Simulation summary

Task: estimate the MACE-MPA-0 (machine-learned potential) result for GaAlAsSb in Pmm2.
Answer: lowest optical phonon frequency at Γ (imaginary shown as negative) 70.14 cm-1

Task: estimate the PBE result for willemite-II silicon nitride in I-43d, no. 220 ((001) biaxial strain, ε = +2%).
Answer: lowest optical phonon frequency at Γ (imaginary shown as negative) 270.5 cm-1 and ⟨ε_∞⟩ 4.751
As measured, unstrained Si3N4 (P63/m) has an electronic permittivity of 4.

Q: What does LDA give for AgInCl4 in C2/m, no. 12 (under biaxial strain of +1.5% in the (100) plane, other dimensions fixed)?
A: The lowest optical phonon frequency at Γ (imaginary shown as negative) is 33.87 cm-1.

Q: What does SevenNet-l3i5 (machine-learned potential) give for Cs2LiLuCl6 in R-3m, no. 166?
A: The lowest optical phonon frequency at Γ (imaginary shown as negative) is 26.59 cm-1.

Task: estimate the SevenNet-0 (machine-learned potential) result for ZrMoN2 in P-3m1, no. 164.
Answer: lowest optical phonon frequency at Γ (imaginary shown as negative) 96.38 cm-1

Q: What does PBE give for Fe3Si in Fm-3m?
A: The lowest optical phonon frequency at Γ (imaginary shown as negative) is 254.1 cm-1.

Q: What does PET-OMat-S (machine-learned potential) give for Sr2CoTeO6 in I4/m, no. 87?
A: The lowest optical phonon frequency at Γ (imaginary shown as negative) is -40.63 cm-1.

Q: What does MACE-MPA-0 (machine-learned potential) give for InCrO3 in R3c?
A: The lowest optical phonon frequency at Γ (imaginary shown as negative) is 139.0 cm-1.

Task: estimate the PBE result for tetragonal lead titanate in P4mm, no. 99 (-0.75% uniaxial strain parallel to [001]).
Answer: lowest optical phonon frequency at Γ (imaginary shown as negative) 95.42 cm-1, ⟨ε_∞⟩ 6.188 and long-wavelength refractive index n_∞ averaged over polarisation directions 2.488
In experiments on unstrained PbTiO3 (P4mm), the electronic permittivity is 6.25 and the refractive index is 2.6977 (at 589 nm).

Q: What does PBE+D3 give for In2GaAlSe6 in R3, no. 146?
A: The lowest optical phonon frequency at Γ (imaginary shown as negative) is 47.17 cm-1.

Task: estimate the PET-OMat-S (machine-learned potential) result for ordered Al0.25Ga0.75P in P-43m, no. 215 (lattice parameters set to AlIn3P4 values).
Answer: lowest optical phonon frequency at Γ (imaginary shown as negative) 102.3 cm-1

Q: What does r²SCAN give for InGa2SbAs2 in P3m1, no. 156?
A: The lowest optical phonon frequency at Γ (imaginary shown as negative) is 41.78 cm-1.

Q: What does PBEsol give for α′-Ag3In in Pm-3m, no. 221?
A: The lowest optical phonon frequency at Γ (imaginary shown as negative) is 97.64 cm-1.

Q: What does PBE give for wurtzite AlN in P63mc (-1.5% biaxial strain in the (0001) plane, other dimensions held)?
A: The lowest optical phonon frequency at Γ (imaginary shown as negative) is 232.8 cm-1.

Task: estimate the RPBE result for HfTa3C4 in Pm-3m, no. 221.
Answer: lowest optical phonon frequency at Γ (imaginary shown as negative) 144.4 cm-1

Q: What does r²SCAN give for Al2S3 (aluminum sulfide) in Cc, no. 9 (lattice parameters set to Ga2S3 values)?
A: The lowest optical phonon frequency at Γ (imaginary shown as negative) is 87.77 cm-1.